Compound & Symmetry & Case & Theory & Remark & Result & experimental value \\
\hline
K2H2Te & C2/c & - & r²SCAN & - & Hill shear modulus 4.41 GPa; VRH-averaged elastic modulus E 12.00 GPa; Poisson's ratio (Hill) 0.361; longitudinal acoustic velocity (polycrystalline average) 2.840 km/s; polycrystalline shear wave velocity 1.326 km/s & - \\
Ga3B4N6As & R3m & - & PET-MAD-S 1.6 (machine-learned potential) & - & Hill shear modulus 74.76 GPa; VRH-averaged elastic modulus E 201.6 GPa; elastic tensor component C11 294.2 GPa; elastic tensor component C12 219.3 GPa; elastic tensor component C13 105.9 GPa; elastic tensor component C33 556.9 GPa & - \\
Cs2CoF5 & P4/mmm & - & PET-OMat-S (machine-learned potential) & - & Hill shear modulus 13.38 GPa; VRH-averaged elastic modulus E 33.35 GPa; Poisson's ratio (Hill) 0.246 & - \\
Ni3HgAl2 & P4/mmm & - & PET-OMat-S (machine-learned potential) & - & Hill shear modulus 52.36 GPa; VRH-averaged elastic modulus E 139.5 GPa; elastic tensor component C11 178.4 GPa; elastic tensor component C12 127.4 GPa; elastic tensor component C13 112.2 GPa; elastic tensor component C33 185.9 GPa & - \\
TaMo3 & Fm-3m & - & PET-OMat-S (machine-learned potential) & - & Hill shear modulus 95.91 GPa; VRH-averaged elastic modulus E 253.4 GPa; elastic tensor component C11 397.9 GPa; elastic tensor component C12 154.9 GPa; elastic tensor component C44 81.84 GPa; Poisson's ratio (Hill) 0.321 & - \\
LaGaB2O6 & R-3 & - & GGA-PBEsol & - & Hill shear modulus 52.69 GPa; VRH-averaged elastic modulus E 142.1 GPa; elastic tensor component C11 294.9 GPa; elastic tensor component C12 132.0 GPa; elastic tensor component C13 109.8 GPa & - \\
cubic perovskite cesium lead chloride & - & - & MACE-MPA-0 (machine-learned potential) & - & Hill shear modulus 9.86 GPa; VRH-averaged elastic modulus E 25.65 GPa; elastic tensor component C11 45.59 GPa; elastic tensor component C12 9.35 GPa; elastic tensor component C44 6.40 GPa; Poisson's ratio (Hill) 0.300 & shear modulus = 5.67 GPa (cubic perovskite, 323 K, Hill average of single-crystal constants, pulse ultrasonic elastic constants), C44 = 5.04 GPa (by ultrasound), Poisson's ratio = 0.373 (cubic perovskite, 323 K, Hill average of single-crystal constants, pulse ultrasonic elastic constants) \\
indium nitride & P42/mnm & - & r²SCAN & - & Hill shear modulus 47.45 GPa; VRH-averaged elastic modulus E 126.9 GPa; elastic tensor component C11 166.0 GPa; elastic tensor component C12 98.76 GPa; elastic tensor component C13 104.0 GPa & - \\
SbGaBr6 & R-3 & - & SevenNet-0 (machine-learned potential) & - & Hill shear modulus 11.13 GPa; VRH-averaged elastic modulus E 25.88 GPa; elastic tensor component C11 22.52 GPa; elastic tensor component C12 0.44 GPa; elastic tensor component C13 10.34 GPa; elastic tensor component C33 39.98 GPa & - \\
Zr2V2CN3 & Cmmm & - & MACE-MPA-0 (machine-learned potential) & - & Hill shear modulus 123.5 GPa; VRH-averaged elastic modulus E 318.9 GPa; Poisson's ratio (Hill) 0.291; longitudinal acoustic velocity (polycrystalline average) 8.031 km/s; polycrystalline shear wave velocity 4.357 km/s; Debye temperature derived from elastic moduli 654.8 K & - \\
NiFe8Pt3 & P2/m & - & PET-OMat-S (machine-learned potential) & - & Hill shear modulus 60.70 GPa; VRH-averaged elastic modulus E 158.7 GPa; Poisson's ratio (Hill) 0.307; longitudinal acoustic velocity (polycrystalline average) 4.316 km/s; polycrystalline shear wave velocity 2.276 km/s; Debye temperature derived from elastic moduli 323.2 K & - \\
Ca3SO6 & R-3 & - & WC & - & Hill shear modulus 49.87 GPa; VRH-averaged elastic modulus E 133.8 GPa; elastic tensor component C11 235.5 GPa; elastic tensor component C12 97.74 GPa; elastic tensor component C13 87.28 GPa & - \\
InAl5As4P2 & P3m1 & - & r²SCAN & - & Hill shear modulus 42.81 GPa; VRH-averaged elastic modulus E 108.3 GPa; elastic tensor component C11 139.5 GPa; elastic tensor component C12 52.44 GPa; elastic tensor component C13 36.57 GPa & - \\
MgV2TaO6 & R3 & - & CHGNet 0.3.0 (machine-learned potential) & - & Hill shear modulus 33.89 GPa; VRH-averaged elastic modulus E 92.20 GPa; elastic tensor component C11 164.8 GPa; elastic tensor component C12 92.37 GPa; elastic tensor component C13 83.03 GPa; elastic tensor component C33 146.3 GPa & - \\
YCoGeSi & Cmcm & - & PET-OMat-S (machine-learned potential) & - & Hill shear modulus 41.53 GPa; VRH-averaged elastic modulus E 110.5 GPa; Poisson's ratio (Hill) 0.331; longitudinal acoustic velocity (polycrystalline average) 5.199 km/s; polycrystalline shear wave velocity 2.614 km/s; Debye temperature derived from elastic moduli 339.6 K & - \\
VHg & R-3m & - & MACE-MPA-0 (machine-learned potential) & not the ground state & Hill shear modulus 30.23 GPa; VRH-averaged elastic modulus E 82.58 GPa; total energy with respect to the P21/m structure 265.2 meV atom⁻¹; Poisson's ratio (Hill) 0.366; longitudinal acoustic velocity (polycrystalline average) 3.478 km/s; polycrystalline shear wave velocity 1.599 km/s & - \\
CdGePAs & Pc & - & PET-OMAD-S (machine-learned potential) & - & Hill shear modulus 30.08 GPa; VRH-averaged elastic modulus E 78.23 GPa; highest zone-center phonon frequency of the computed cell 360.1 1/cm; relative energy E_rel (reference: Cc ordering) 2.244 meV atom⁻¹; Poisson's ratio (Hill) 0.300; longitudinal acoustic velocity (polycrystalline average) 4.528 km/s & - \\
Ti2Sn2S5Se3 & P3m1 & - & PET-OMat-S+D3(BJ) (machine-learned potential) & - & Hill shear modulus 21.61 GPa; VRH-averaged elastic modulus E 55.12 GPa; elastic tensor component C11 122.3 GPa; elastic tensor component C12 37.87 GPa; elastic tensor component C13 16.09 GPa; elastic tensor component C33 41.84 GPa & - \\
BaNbP2O8 & P-3m1 & - & SevenNet-0 (machine-learned potential) & - & Hill shear modulus 17.22 GPa; VRH-averaged elastic modulus E 47.37 GPa; elastic tensor component C11 107.5 GPa; elastic tensor component C12 77.43 GPa; elastic tensor component C13 41.78 GPa; elastic tensor component C33 69.77 GPa & - \\
ZrSn2S6 & P-31m & - & vdW-DF2 & - & Hill shear modulus 14.01 GPa; VRH-averaged elastic modulus E 36.10 GPa; elastic tensor component C11 89.32 GPa; elastic tensor component C12 30.83 GPa; elastic tensor component C13 10.70 GPa & - \\
Cu2AlGaSSe3 & P1 & - & PET-MAD-S 1.6 (machine-learned potential) & - & Hill shear modulus 29.81 GPa; VRH-averaged elastic modulus E 78.05 GPa; Poisson's ratio (Hill) 0.309; longitudinal acoustic velocity (polycrystalline average) 4.690 km/s; polycrystalline shear wave velocity 2.466 km/s; Debye temperature derived from elastic moduli 298.2 K & - \\
Ir2Pd2CoNi3Si4 & Pmm2 & - & SevenNet-0 (machine-learned potential) & - & Hill shear modulus 34.22 GPa; VRH-averaged elastic modulus E 97.94 GPa; highest zone-center phonon frequency of the computed cell 434.7 1/cm; relative energy E_rel (reference: Fmm2 ordering) -0.099 meV atom⁻¹; Poisson's ratio (Hill) 0.431; longitudinal acoustic velocity (polycrystalline average) 5.217 km/s & - \\
FeCo2Rh & Pmm2 & - & PET-OMat-S (machine-learned potential) & not the ground state & Hill shear modulus 65.69 GPa; VRH-averaged elastic modulus E 172.4 GPa; total energy with respect to the I-4m2 structure 4.18 meV atom⁻¹; Poisson's ratio (Hill) 0.312; longitudinal acoustic velocity (polycrystalline average) 5.028 km/s; polycrystalline shear wave velocity 2.628 km/s & - \\
CaNiSi2 & R-3m & - & r²SCAN & doubtful: differences from other cells or methods may come from unequal k-meshes, smearings or other settings & Hill shear modulus 53.74 GPa; VRH-averaged elastic modulus E 135.1 GPa & - \\
U3As4 & I-43d & - & PET-OMat-S (machine-learned potential) & - & Hill shear modulus 50.02 GPa; VRH-averaged elastic modulus E 128.0 GPa; elastic tensor component C11 180.8 GPa; elastic tensor component C12 54.86 GPa; elastic tensor component C44 42.86 GPa; Poisson's ratio (Hill) 0.280 & - \\
Zr6Zn7 & R-3m & - & MACE-MPA-0 (machine-learned potential) & - & Hill shear modulus 41.51 GPa; VRH-averaged elastic modulus E 108.2 GPa; elastic tensor component C11 153.6 GPa; elastic tensor component C12 67.24 GPa; elastic tensor component C13 65.66 GPa; elastic tensor component C33 124.4 GPa & - \\
WNbSi4C6 & P3m1 & - & SevenNet-0 (machine-learned potential) & - & Hill shear modulus 79.10 GPa; VRH-averaged elastic modulus E 210.6 GPa; elastic tensor component C11 309.5 GPa; elastic tensor component C12 133.2 GPa; elastic tensor component C13 153.6 GPa; elastic tensor component C33 391.7 GPa & - \\
Ca2PbCl6 & P-31m & - & PET-OMat-S+D3(BJ) (machine-learned potential) & - & Hill shear modulus 8.87 GPa; VRH-averaged elastic modulus E 22.70 GPa; elastic tensor component C11 45.74 GPa; elastic tensor component C12 13.23 GPa; elastic tensor component C13 9.79 GPa; elastic tensor component C33 16.84 GPa & - \\
Rb2TeCl4I2 & I4/m & lattice fixed to that of Cs2TeCl4I2 & r²SCAN & - & Hill shear modulus 3.54 GPa; VRH-averaged elastic modulus E 9.12 GPa; elastic tensor component C11 10.65 GPa; elastic tensor component C12 3.77 GPa; elastic tensor component C13 6.12 GPa & - \\
MnFe4Co4Ni & P4mm & - & PET-OMat-S (machine-learned potential) & - & Hill shear modulus 56.20 GPa; VRH-averaged elastic modulus E 147.8 GPa; elastic tensor component C11 237.5 GPa; elastic tensor component C12 29.27 GPa; elastic tensor component C13 120.9 GPa; elastic tensor component C33 188.9 GPa & - \\
Y4CuZn & P4/mmm & - & MACE-MPA-0 (machine-learned potential) & - & Hill shear modulus 26.29 GPa; VRH-averaged elastic modulus E 67.36 GPa; elastic tensor component C11 86.76 GPa; elastic tensor component C12 33.48 GPa; elastic tensor component C13 38.80 GPa; elastic tensor component C33 67.95 GPa & - \\
Na2LaSbSe4 & P2/m & - & PET-MAD-S 1.6 (machine-learned potential) & - & Hill shear modulus 22.19 GPa; VRH-averaged elastic modulus E 55.30 GPa; Poisson's ratio (Hill) 0.246; longitudinal acoustic velocity (polycrystalline average) 3.729 km/s; polycrystalline shear wave velocity 2.164 km/s; Debye temperature derived from elastic moduli 237.5 K & - \\